Calculated properties

## ordered Ge₀.₅Si₀.₅O₂ [P4̄2₁m]
DFT-PBEsol results
energy of formation: -2.29 eV per atom

## RaCd₂P₂ [P3̄m1]
DFT-HSE06 results
energy of formation: -0.64 eV per atom

## RaAs₂O₆ [P3̄1m]
optB86b-vdW results
remark: doubtful: it includes the strain energy of another functional's geometry
energy of formation: -1.87 eV per atom

## Y₂Cu₂O₅ [C2/m]
DFT (LDA) results
remark: doubtful: it includes the strain energy of another functional's geometry
energy of formation: -2.54 eV per atom
measured: Y2Cu2O5 (Pna21): formation enthalpy -2210 kJ/mol, or -2.545 eV/atom (powder, 298.15 K)

## Ni₉HfTi₈ [P31m]
MACE-MPA-0 (machine-learned potential) results
energy of formation: -0.37 eV per atom

## Mg₃Zn₂CdS₃Se₃ [Cm]
DFT-HSE06 results
energy of formation: -1.15 eV per atom

## Ti₆WIr₅ [Cmmm]
DFT-r2SCAN results
energy of formation: -0.83 eV per atom

## Sc3Ga5N8 [I-4m2]
DFT (LDA) results
remark: doubtful: it includes the strain energy of another functional's geometry
energy of formation: -1.32 eV per atom

## Sr₂Ni₃Pd₃Sn [P1]
PET-OMat-S (machine-learned potential) results
energy of formation: -0.30 eV per atom

## ordered Hf₀.₅Zr₀.₅Si₀.₅Ge₀.₅O₄ [I4̄m2]
SevenNet-0 (machine-learned potential) results
energy of formation: -2.86 eV per atom

## Mg₆Y₆Rh₂Ag₂ZnAu [P6̄]
TM results
remark: doubtful: it includes the strain energy of another functional's geometry
energy of formation: -0.41 eV per atom

## InGa₂Al₃Sb₄P₂ [P1]
DFT-r2SCAN results
energy of formation: -0.30 eV per atom